Simulation summary

Fe4PtAl5 in #123 was studied in DFT-PBEsol, where its volume equals 12.0 Å³/atom.
Within PET-OMAD-S (machine-learned potential), permingeatite (Cu3SbSe4) (-0.75% biaxial strain parallel to (110)) is found to have a volume of 22.0 Å³/atom. Experiment gives unstrained Cu3SbSe4 (I-42m) a volume of 22.59 Å³/atom (diffraction).
Within DFT-r2SCAN, NiAs-type NbS (under uniaxial strain of -0.75% in the [11-20] direction) is found to have a volume of 15.6 Å³/atom. In the lab, unstrained NbS (P63/mmc) shows a volume of 15.42 Å³/atom (diffraction).
B3N2P in Fmm2 was studied in rev-vdW-DF2, where its volume equals 11.4 Å³/atom.
Within DFT-PBEsol, Nb8Ti in #139 (-3.6% biaxial strain parallel to (100)) is found to have a volume of 16.8 Å³/atom.
Ag2CdHg3Ga2S8 in #1 (under an applied pressure of 8 GPa) was studied in PET-OMAD-S (machine-learned potential), where its volume equals 20.1 Å³/atom.
Within r²SCAN-L, NbAu in P4/mmm is found to have a volume of 17.6 Å³/atom.
Within r²SCAN+D3(BJ), Ga2SnSi3O11 in P1 is found to have a volume of 13.5 Å³/atom.
Co7Pb in #139 was studied in DFT-r2SCAN (remark: doubtful), where its volume equals 12.5 Å³/atom.
Within BLYP, Cu3AgCd2Si2Se8 in C2 is found to have a volume of 25.4 Å³/atom.
Ba3Mg6Pt3Ag2Au in #42 (-1.5% biaxial strain parallel to (010)) was studied in DFT-PBEsol, where its volume equals 23.3 Å³/atom.
Cd3SnSeTe3 in R3m was studied in MACE-MPA-0 (machine-learned potential), where its volume equals 28.6 Å³/atom.